First-principles data

[DFT-r2SCAN] Al3Ni4Mn (space group R-3m, #166): formation energy = -0.58 eV per atom
[r²SCAN+rVV10] Sn2Cs2Se5 (space group C2/c, #15): net magnetic moment = 0.00 μB per atom
[DFT-r2SCAN] Ta11NiSi24 (space group C2), (11-1) surface, no spin: surface energy = 1.86 J/m²
[DFT-r2SCAN] ZnK2GeO4 (space group Pca2_1, #29): electronic permittivity by r2SCAN = 2.91
[rev-vdW-DF2] nevskite (bismuth monoselenide): elongation of the equilibrium shape = 1, flatness of the equilibrium shape = 2.94, share of the equilibrium shape on its main form of face = 58 %, mean surface energy of the equilibrium shape = 0.31 J/m², formation energy of a 5 nm particle = -0.225 eV per atom, sphericity of the equilibrium shape = 0.76
[DFT-r2SCAN] BN (space group F-43m): formation energy = -1.30 eV per atom [experiment: formation enthalpy = -266.9 kJ/mol (powder, 298.15 K, fluorine bomb calorimetry)]
[DFT-r2SCAN] Rh3CeB2 (space group P6/mmm, #191) (remark: the magnetic order is undecided): net magnetic moment = 0.15 μB per atom [experiment: saturation moment per atom = 0.0633 μB (approximate value)]
[DFT-r2SCAN] RhZn16Si15O48 (space group P1, #1): bulk modulus = 83 GPa